(11-20)-oriented trigonal ordered ZnS0.5Se0.5 surface [P3m1], 5.9 Å film by PBEsol+D3(BJ) -> electron affinity 3.71 eV
(010)-oriented monoclinic ordered Cd0.25Zn0.75O surface [Cm], 5.0 Å film by GGA-PBE -> calculated min. direct gap 1.506 eV; vs observed: Cd0.25Zn0.75O (alloy, P63mc): band gap = 2.46 eV (film, near-band-edge luminescence)